r2SCAN+rVV10 run on FeAl3Si2(001) (Pbcn) on top of K2Te(110) (Fm-3m) finished: shortest film–substrate distance = 2.58 Å, interface dipole (ID) = 1.86 eV
r2SCAN+rVV10 run on Cmcm LaRh(111) on I-42d CdSnAs2(110) finished: shortest film–substrate distance = 2.38 Å, interface dipole (ID) = -1.46 eV
r2SCAN+rVV10 run on Sc2C(0001) (P-3m1) on top of Ti2N(111) (P42/mnm), lattice match 2 finished: work of separation (WoS) = 2.91 J/m^2, shortest film–substrate distance = 2.10 Å, CPD = 0.116 eV
r2SCAN run on Ga2Y (space group #131) finished: ΔE_f = -0.8 eV atom⁻¹; vs observed: Ga2Y (P6/mmm): formation enthalpy = -204 kJ/mol, or -0.706 eV per atom (give or take 0.024, by direct synthesis calorimetry)